DFT results

YSc6InN8 (space group #12), +2.4% uniaxial strain along [001], other dimensions held
functional: PBE
average nearest-neighbor distance: 2.263 Å
shortest center-to-vertex distance in the N coordination polyhedron: 2.218 Å
longest N bond length in the first coordination shell: 2.410 Å

β-LiAl
functional: TPSS
remark: doubtful: the pseudopotential, basis or grid may have caused an error; without LO-TO splitting
highest-frequency Γ mode without LO–TO splitting: 301 cm⁻¹

BaCa2Ti3O9 (space group #65)
functional: MACE-MPA-0 (machine-learned potential)
heat of formation: -3.22 eV/atom

Zr4C3N (space group Pm-3m), on the lattice of Ti4C3N
functional: PBEsol
average nearest-neighbor distance: 2.135 Å
⟨d⟩ from the Zr site to its 6 NNs: 2.135 Å

TiWTe8 (space group P422), +1.2% biaxial strain in the (001) plane
functional: MACE-MPA-0 (machine-learned potential)
V/N: 29.6 Å^3/atom

LiAlCl4, two-dimensional structure
functional: PBE
average nearest-neighbor distance: 2.354 Å
thickness excluding van der Waals radii: 2.740 Å
cell parameter a: 3.519 Å
lattice constant b: 6.256 Å
⟨d⟩ from the Al site to its 6 NNs: 2.363 Å

EuYIr2As4 (space group #71)
functional: PBE+U
highest spin moment of any atom: 6.680 Bohr magnetons

B2 TiCo (space group Pm-3m)
functional: WC
remark: doubtful: it includes the strain energy of another functional's geometry
relative total energy (P-6m2 phase taken as zero): -373.8 meV per atom

GaAlNP (space group P3m1), +1.2% uniaxial strain along [11-20]
functional: PBE
V/N: 16.2 Å^3/atom

NaTiV2O6 (space group #8)
functional: PBEsol
ρ: 3.744 g/cm^3
average nearest-neighbor distance: 1.960 Å
cell parameter a: 13.62 Å
lattice constant b: 2.947 Å
cell parameter along the c axis: 6.394 Å
β (conventional cell): 111.8 degrees

WZrN2 (space group #51), on the lattice of WMoN2
functional: optB88-vdW
theoretical energy gap: 0.00 eV

WS2, two-dimensional structure, -1% biaxial strain in its plane
functional: SevenNet-0 (machine-learned potential)
remark: without LO-TO splitting
highest-frequency Γ mode without LO–TO splitting: 410 cm⁻¹

Ni2Si (space group #225)
functional: PBE
electronic density of states near the Fermi level (within about 0.2 eV): 0.714 states/eV per atom
average v_F: 4.299 10⁵ m/s

AgAlCl4 (space group #112)
functional: PET-OMat-S (machine-learned potential)
B_0: 7 GPa

Ti4HfCN4 (space group R3m)
functional: PET-OMAD-S (machine-learned potential)
B_0: 252 GPa

NaCl-type InSb, +1% uniaxial strain along [111], other dimensions held
functional: PBEsol
average nearest-neighbor distance: 3.029 Å
shortest center-to-vertex distance in the In coordination polyhedron: 3.029 Å
longest In bond length in the first coordination shell: 3.029 Å

ordered MnTe0.75Se0.25 (space group #221)
functional: PBE
remark: not the ground state
electronic density of states near the Fermi level (within about 0.2 eV): 0.614 states/eV per atom
spin polarization near the Fermi level: -23.86 %
highest spin moment of any atom: 4.132 Bohr magnetons

Zn3P2 (space group Pn-3m)
functional: PBE
V/N: 18.7 Å^3/atom
expt.: Zn3P2 (P42/nmc): volume 18.59 Å³/atom (diffraction)

Sr2BiFeO6 (space group #225)
functional: r2SCAN
remark: not the ground state
magnetic moment: 0.50 μ_B/atom

δ3-MoN, +1.5% biaxial strain in the (0001) plane
functional: rev-vdW-DF2
electronic density of states near the Fermi level (within about 0.4 eV): 0.384 states/eV per atom

SrTi2GeO6 (space group #123)
functional: PBEsol
remark: doubtful
directional harmonic mean hole mass ⟨1/m_h*⟩⁻¹: 1.272 m_0

AgPd (space group P3m1), +2.4% biaxial strain in the (11-20) plane, other dimensions held
functional: PBE
electronic density of states near the Fermi level (within about 0.2 eV): 0.786 states/eV per atom
average v_F: 4.110 10⁵ m/s
E_strain: 15.16 meV per atom
mean in-plane stress σ_∥ (positive = tensile): 5.737 GPa

TlSbS3 (space group #62)
functional: MACE-MPA-0 (machine-learned potential)
Hill shear modulus: 8.60 GPa
E_VRH: 22.32 GPa
Poisson's ratio (Voigt–Reuss–Hill average): 0.297
polycrystalline longitudinal sound velocity: 2.323 km s⁻¹
isotropic aggregate V_S: 1.249 km s⁻¹
Debye temperature Θ_D from the average sound velocity: 141.2 K

Co2ZrPt2 (space group #139)
functional: AM05
density of states at the Fermi energy: 0.860 states/eV per atom
spin polarization near the Fermi level: -50.90 %
highest spin moment of any atom: 1.595 Bohr magnetons

CaLa2Sc (space group #164)
functional: optB88-vdW
electronic density of states near the Fermi level (within about 0.2 eV): 1.372 states/eV per atom
average v_F: 1.888 10⁵ m/s

CrZn3Fe8O16 (space group #21)
functional: PBE+U
V/N: 11.2 Å^3/atom

ordered HgS0.5Se0.5 (space group #123)
functional: rVV10
V/N: 23.8 Å^3/atom

NaLaTa2O6 (space group #123), +1% biaxial strain in the (110) plane
functional: PET-OMAD-S (machine-learned potential)
E_strain: 2.038 meV per atom
mean in-plane stress σ_∥ (positive = tensile): 2.542 GPa

Mn2Hg2S3Se (space group R3m)
functional: PBE
remark: not the ground state
highest spin moment of any atom: 4.133 Bohr magnetons

YCuOS (space group #25), at 10 GPa
functional: AM05+U
theoretical energy gap: 0.00 eV

CdHg2STe2 (space group #156)
functional: MACE-MPA-0 (machine-learned potential)
B_0: 36 GPa

Na2ZnGeO4 (space group #25)
functional: SCAN
remark: doubtful: it includes the strain energy of another functional's geometry
heat of formation: -1.70 eV/atom